Simulation summary

| Formula | Symmetry | System | Theory | Remark | Result | expt. |
|---|---|---|---|---|---|---|
| In₃AlN₄ | #25 | tin-on-indium substitution (SnIn) (site 2 of 2), 1 in 12 | DFT-r2SCAN | - | a-axis lattice constant 3.404 Å; unit-cell parameter b 6.874 Å; unit-cell parameter c 4.850 Å; ⟨d⟩ from the doped site to its 4 NNs 2.092 Å; volume change per atom 0.406 % | - |
| BaTiAs₂O₈ | #12 | neutral missing arsenic atom (VAs), 36-atom cell | DSH | - | calculated widest DOS gap near the Fermi level EF 5.277 eV; calculated gap between the highest occupied and lowest unoccupied levels 5.277 eV; total spin magnetic moment of the cell 1 Bohr magnetons; max. atomic spin moment ms 0.354 Bohr magnetons | - |
| ErTiSi | #129 | - | DFT-PBEsol | - | cell volume per atom 19.9 Å³/atom | - |
| rutile SnO2 | P42/mnm | - | LAK | - | calculated widest DOS gap near the Fermi level EF 2.014 eV; calculated gap between the highest occupied and lowest unoccupied levels 2.014 eV | band gap 3.6 eV (tetragonal) |
| Au2Cu2SnBi | I4mm | Ag substituting for Au (next to 1 Au, 4 Bi, 4 Cu and 1 Sn), 1 in 10 | HSE12s | - | DOS near EF (about ±0.4 eV) 0.298 states/eV per atom | - |
| ditantalum silicide (Ta₂Si) | #140 | (100)-oriented surface, 6.1 Å film | DFT-r2SCAN | - | DOS near EF (about ±0.2 eV) 1.343 states/eV per atom | - |
| TiGa(001) slab | #141 | 14.4 Å film | DFT-PBEsol | - | DOS near EF (about ±0.2 eV) 0.624 states/eV per atom | - |
| Sc₂Zn₃Al(101̄0) slab | #194 | 13.6 Å film | DFT-HSE06 | doubtful: it includes the strain energy of another functional's geometry | surface energy 1.37 J m-2 | - |
| CoPt₃Cu₂(110) slab | #25 | 8.7 Å film | DFT-r2SCAN | - | work function 5.27 eV | - |
| potassium chromium disulfide (KCrS₂) | #164 | - | WC+U | - | max. atomic spin moment ms 2.960 Bohr magnetons | KCrS2 (R-3m): ordered moment 3.04 μB (powder, for Cr, neutron diffraction) |
| MgRuGa₂ | #14 | - | PBEsol+DMFT | - | maximum long-time d-shell magnetic moment in the paramagnetic phase 0.079 Bohr magnetons; max. instantaneous d moment 1.390 Bohr magnetons; quasi-particle mass in units of the bare band mass 1.080 | - |
| Ir2Rh | - | (001) film, about 11 Å thick | DFT-PBEsol | - | work function 5.43 eV | - |
| RhPd5 | P4/mmm | (101) surface, 5.3 Å film | DFT-HSE06 | - | work function 5.07 eV | - |
| Sr₂Pd₅P₂ | #123 | barium-on-strontium substitution (BaSr) (16-fold site), 1 in 8 | DFT-r2SCAN | - | a-axis lattice constant 4.317 Å; unit-cell parameter c 8.792 Å; ⟨d⟩ from the doped site to its 16 NNs 3.240 Å; volume change per atom 1.455 % | - |
| Cd₂SnSiAs₄(100) slab | #82 | 9.0 Å film | DFT-r2SCAN | - | ionization potential (IP) 4.97 eV | - |
| TiPtNiZn(100) slab | #119 | 3.8 Å film | PBEsol+DMFT | - | maximum long-time d-shell magnetic moment in the paramagnetic phase 0.167 Bohr magnetons; max. instantaneous d moment 1.641 Bohr magnetons; quasi-particle mass in units of the bare band mass 1.184 | - |